[r2SCAN] MgGeN2 (space group P3m1), +1.5% uniaxial strain along [0001] (remark: without LO-TO splitting): highest-frequency Γ mode without LO–TO splitting = 826 1/cm
[WC] SrRu2GeO6 (space group P4/mmm), at 2 GPa (remark: doubtful): magnetic moment = 0.33 μ_B/atom
[PBEsol] zinc-blende GaSb (space group F-43m): Hill-averaged shear modulus GH = 30.34 GPa, Young's modulus (Voigt–Reuss–Hill average) = 75.84 GPa, second-order elastic constant C11 = 79.48 GPa, second-order elastic constant C12 = 36.00 GPa, second-order elastic constant C44 = 37.93 GPa, polycrystalline Poisson's ratio ν (Hill average) = 0.250; vs expt.: shear modulus 35.4 GPa (zincblende, isotropic polycrystal average), Young's modulus 76 GPa (sphalerite), C11 88.4 GPa (at 298 K, from ultrasonic wave velocities), C12 40.3 GPa (at 298 K, from ultrasonic wave velocities), C44 43.16 GPa (298 K, ultrasonic wave velocities), Poisson's ratio 0.248 (isotropic average of measured elastic constants)
[PBEsol] HgCdSeTe (space group #156), using the HgZnSeTe cell parameters (remark: without LO-TO splitting): highest-frequency Γ mode without LO–TO splitting = 195 1/cm
[r2SCAN] SrNi4O7 (strontium nickel oxide) (space group #15): magnetic moment = 0.00 μ_B/atom
[r2SCAN] ilmenite-type ZnSnO3: relative energy E_rel (reference: P2/c structure) = -135.3 meV per atom
[HSE06@PBE] LaTaO4 (lanthanum tantalum oxide) (space group #119), uniaxially strained by +0.5% along [110]: calculated min. direct gap = 4.800 eV
[LDA] ScInO3 (space group R3c), -2% biaxial strain in the (0001) plane: calculated min. direct gap = 2.914 eV
[HSEsol] ZrHfO4 (zirconium hafnium oxide) (space group #123): calculated min. direct gap = 4.846 eV
[PBE] FeNiO2 (iron nickel oxide) (space group #74): volumetric mass density = 6.224 g/cc, mean nearest-neighbour distance = 2.117 Å, a-axis length = 6.020 Å, lattice constant b = 8.572 Å, unit-cell parameter c = 6.061 Å
[LAK] LaCuPb intermetallic (space group #194): calculated electronic band gap = 0.00 eV
[MACE-MPA-0 (machine-learned potential)] HfMoTi2O8 (hafnium molybdenum titanium oxide) (space group #89): atomic volume = 10.6 Å3/atom
[LDA] SiS2-type BeCl2, (001)-plane biaxial strain: +1.2%: conduction-band effective mass = 0.60 m_e
[r2SCAN] CaZn2 intermetallic (space group #191), (0001)-plane biaxial strain: -1%: atomic volume = 21.5 Å3/atom
[r2SCAN] Te6O11Br2 (space group Cmcm), +3% shear strain between [001] and [010]: mh* (harmonic average over directions) = 1.143 m_e, strain energy per atom = 1.143 meV per atom, shear stress = 0.706 GPa
[PBE0] TiF2Cl2 (space group #65), (010) biaxial strain, ε∥ = +1%, ε⊥ = 0: calculated electronic band gap = 3.36 eV
[PBE] Sr3Ir2O7 (space group Ccce) (remark: doubtful): density of states within about 0.4 eV of the Fermi energy = 0.525 states/eV per atom
[optB88-vdW] Ba4Y2ScGaSe10 (space group #8) (remark: doubtful: it includes the strain energy of another functional's geometry): heat of formation = -2.01 eV per atom
[PBEsol] VSi (vanadium silicide) (space group #62): atomic volume = 12.9 Å3/atom
[rigid-ion Morse (force field)] Ba3ZrTi2O9 (space group Pmm2), +1% uniaxial strain along [001] (remark: doubtful): strain energy per atom = 0.925 meV per atom, longitudinal stress in uniaxial tension (+) or compression (−) = 2.139 GPa
[PBEsol] ZrSnS2Se2 (space group #5), uniaxially strained by +3% along [010] (remark: doubtful: it relaxed to a cell whose proportions differ from the given one's by over 8%): calculated min. direct gap = 0.894 eV
[r2SCAN] ScV3CdO8 (space group Cmc21): largest local spin magnetic moment μ_spin = 1.740 μ_B
[EAM (force field)] Al2Cu intermetallic (space group #123), external pressure of 9 GPa: enthalpy relative to the I4/mmm phase = 319.2 meV per atom
[EAM (force field)] B2 TaW: atomic volume = 16.8 Å3/atom
[PET-OMAD-S+D3(BJ) (machine-learned potential)] InGaS2 (indium gallium sulfide) (space group #187), uniaxially strained by -2.25% along [1-100]: strain energy per atom = 2.671 meV per atom, longitudinal stress in uniaxial tension (+) or compression (−) = -1.777 GPa
[mBJ] GaAl2Sb3 (gallium aluminum antimonide) (space group #44): conduction-band effective mass = 0.20 m_e
[rev-vdW-DF2] SnHgS2 (tin mercury sulfide) (space group #160): mh* (harmonic average over directions) = 0.778 m_e, Hill-averaged shear modulus GH = 7.95 GPa, Young's modulus (Voigt–Reuss–Hill average) = 22.14 GPa, second-order elastic constant C11 = 39.99 GPa, second-order elastic constant C12 = 28.69 GPa
[PET-OMat-S (machine-learned potential)] LaGa2 intermetallic (space group #191), (0001)-plane biaxial strain: +1.5% (remark: without LO-TO splitting): highest-frequency Γ mode without LO–TO splitting = 219 1/cm
[rigid-ion Morse (force field)] rutile SnO2 (space group #136), uniaxially strained by +3% along [001], zero transverse strain: strain energy per atom = 13.39 meV per atom, longitudinal stress in uniaxial tension (+) or compression (−) = 11.60 GPa
[PBEsol] WSeTe, ultrathin sheet, +2.25% uniaxial strain along the shortest lattice vector, other dimensions fixed: lowest optical phonon frequency at Γ (imaginary shown as negative) = 138.7 1/cm
[PBE] MgZnO2 (space group P3m1): lowest optical phonon frequency at Γ (imaginary shown as negative) = 128.5 1/cm, average electronic part of the relative permittivity = 3.765
[PBE+D3(BJ)] rock-salt SnP (space group Fm-3m), +3% uniaxial strain along [001] (remark: without LO-TO splitting): highest-frequency Γ mode without LO–TO splitting = 156 1/cm